Calculated properties

1. cubic GaMo₄Se₈, +1.2% biaxial strain in the (110) plane: MACE-MPA-0 (machine-learned potential) mean atomic volume 21.3 A^3/atom [experiment: unstrained GaMo4Se8 (F-43m): volume 20.17 Å³/atom (100 K, diffraction)]
2. potassium iron arsenide KFe₂As₂ [I4/mmm, no. 139]: DFT (PBEsol) mean atomic volume 18.9 A^3/atom
3. Fe-Co-Pt compound Fe₂Co₃Pt₃ [P4mm, no. 99], +0.5% uniaxial strain along [100]: EAM (force field) mean atomic volume 12.4 A^3/atom
4. ZrNbRu2Si2 [Pm], -2% uniaxial strain along [100]: DFT (PBE) mean atomic volume 15.4 A^3/atom